First-principles data

formula; symmetry; system; experimental value; functional; remark; volume [Å³ per atom]
Sc2Ge2Se2S3; P3m1; -; -; LDA; -; 20.4
SnTiO2Se; Pmm2; 5 GPa; -; optB88-vdW; doubtful: it relaxed to a cell whose proportions differ from the given one's by over 8%; 16.5
AlN; Fm-3m; -; AlN (P63mc): volume = 10.43 Å³/atom (diffraction); PET-OMat-S+D3(BJ) (machine-learned potential); -; 8.2
Zn2SSe; P3m1; -; -; GGA-PBEsol; -; 20.8
scrutinyite-type SnO2; -; 6 GPa; SnO2 (P42/mnm) at ambient pressure: volume = 11.91 Å³/atom (diffraction); r²SCAN; -; 11.5
PbSi7; Pm; -; -; PET-OMat-S (machine-learned potential); -; 22.5
Pb2CaI6; P3m1; +0.75% (0001) biaxial strain; -; PBE+D3(BJ); -; 41.3
TaZr2N3; I4/mmm; uniaxial [100] strain of +1.5%; -; GGA-PBEsol; -; 11.4
Ca3Ag3SbPAs; P-6; +1% biaxial strain in the (0001) plane; -; SevenNet-0 (machine-learned potential); -; 22.6
Ba2PbSnO6; P4/mmm; -0.75% (001) biaxial strain; -; PET-MAD-S 1.6 (machine-learned potential); -; 14.8
D03 Fe3Ni; -; 3 GPa; -; GGA-PBEsol; -; 10.9
AgBiGe2P4; I-4; +2% (001) biaxial strain; -; GGA-PBE; -; 24.1
HfZr2SiO8; Pm; -; -; r²SCAN; -; 11.5
Ru3O8; Cmmm; -; -; LDA; -; 10.7
MgSiN2; P3m1; -; -; GGA-PBEsol; -; 10.9
SnSe2; P6222; -; SnSe2 (P-3m1): volume = 25.64 Å³/atom (diffraction); GGA-PBE; -; 43.2